Simulation summary

A Te_P center (next to 1 Al and 3 Ga) in monoclinic Ga2AlP3 [Cm] (substituted fraction x = 1/15) was studied in MACE-MPA-0 (machine-learned potential), where its ΔE_sub equals 0.5 eV.
Within PBEsol, the (001) surface of Ta2NbGe4Si2 [C222] (20.0 Å film) is found to have a specific surface energy of 2.1 J/m².
the orthorhombic InGa2P2As (1 0 0) surface [Imm2] (slab thickness = 4.0 Å) was studied in PBE, where its ionization potential equals 5.4 eV.
Within LAK, monoclinic InGa3Al2N6 [Cm] is found to have a calculated band gap of 2.4 eV.
Within PBE+D3(BJ), a S_Sn^{0} center (site 3 of 3) in triclinic ordered SnS1.5Se0.5 [P-1] (24-atom supercell, elemental reference states) is found to have a formation energy E_f of 2.8 eV.
Within PBEsol, a Ga_Sn center (next to 2 Ge and 2 Si) in monoclinic ordered Sn0.25Ge0.375Si0.375 [Cm] (doped with 25% gallium) is found to have an a-axis lattice constant of 15.17 angstrom, a lattice constant b of 3.991 angstrom, a lattice parameter c of 7.061 angstrom, a mean distance between the dopant and its 4 nearest neighbours of 2.447 angstrom and a volume change per atom of -2.704 %.
Within r2SCAN, a Bi_Mg center in perovskite KMgF3 (doped with 25% bismuth) is found to have a calculated largest energy gap near the Fermi level of 3.925 eV and a calculated HOMO-LUMO energy gap ΔEHL of 1.129 eV.
A B_i^{0} center in rock-salt ZrN (supercell size: 32 atoms, chemical potential limit: Zr-rich) was studied in PET-MAD-S 1.6 (machine-learned potential), where its formation energy E_f equals 3.5 eV.
tetragonal NaI3O8 [P-4] was studied in vdW-DF, where its volume equals 17 A^3/atom.
LaAgO2 [P63/mmc] was studied in HSEsol, where its calculated band gap equals 4.2 eV.
When Li (Im-3m) is measured, a = 3.491 Å and the density is 531 kg/m³ (natural isotopic composition). bcc Li was studied in PBEsol, where its a-axis lattice constant equals 3.428 angstrom, its mass density equals 0.572 g/cm³, its average nearest-neighbor distance equals 2.969 angstrom and its average distance between Li and its 8 nearest neighbours equals 2.969 angstrom.
monoclinic Cd2ZnSTe2 [Cm] was studied in Stillinger-Weber (force field), where its volume equals 29 A^3/atom.
A freestanding sheet of monoclinic ordered GaTe0.25Se0.25S0.5 [Cm] (1-layer) was studied in MS2, where its mh* (harmonic average over directions) equals 0.209 m0.
the trigonal ordered Mg0.5Cd0.5S (11-20) surface [P3m1] (slab thickness = 8.2 Å) was studied in HSE06, where its ionization potential equals 7.0 eV.
Measurements on GaAlO3 (alloy, R-3c) find a band gap of 6.45 eV (film, XPS energy-loss onset). the orthorhombic GaAlO3 (1 0 0) surface [Pmn21] (slab thickness = 7.7 Å) was studied in PBEsol (remark: doubtful: the cells may differ in a second way, such as a distortion that only some of them made, so their differences needn't come from the stated change), where its calculated lowest direct bandgap equals 2.594 eV.
In experiments on CdSiAs2 (I-42d), the band gap is 1.55 eV (chalcopyrite, 298 K, direct). Within WC, chalcopyrite CdSiAs2 is found to have a calculated band gap of 0.5 eV.
Within HSE06, an Ag_Na^{0} center in tetragonal NaAgSe [P4/nmm] (24-site supercell) is found to have a calculated largest energy gap near the Fermi level of 0.765 eV and a calculated HOMO-LUMO energy gap ΔEHL of 0.765 eV.
the orthorhombic Li2HOI (0 0 1) surface [Pnma] (slab thickness = 13.2 Å) was studied in PBE, where its ionization potential equals 5.8 eV.
Measurements on the (110) surface of AlSb (F-43m) find an electron affinity of 3.65 eV (single crystal, (110) face, photoelectric threshold minus gap). The (110) surface of AlSb [F-43m] (10.9 Å film) was studied in PBE, where its electron affinity equals 4.1 eV.
Within r2SCAN+D4, the 2H-AlN (11-20) surface (slab thickness = 9.4 Å) is found to have a specific surface energy of 2.7 J/m².
Within PBEsol0, a Vac_P^{0} center in a sheet of Cu2WP2Cl2 (28-site supercell) is found to have a calculated largest energy gap near the Fermi level of 1.753 eV, a calculated HOMO-LUMO energy gap ΔEHL of 1.753 eV, a total magnetic moment per cell of 1 μ_B and a largest local magnetic moment (spin contribution) of 0.371 μ_B.
orthorhombic TiVWMoS8 [Pmm2] was studied in LDA (remark: doubtful: the average over energy may be far from the value at the Fermi level itself, and can even change the other way), where its density of states within about 0.4 eV of the Fermi energy equals 0.499 states/eV per atom.
the tetragonal Na3PSe4 (1 0 0) surface [P-421c] (slab thickness = 11.0 Å) was studied in PBE, where its specific surface energy equals 0.2 J/m².
A Si_Sb center in rhombohedral Sb (substituted fraction x = 1/32) was studied in PBEsol (remark: doubtful: it includes the strain energy of another functional's geometry), where its ΔE_sub equals 0.6 eV.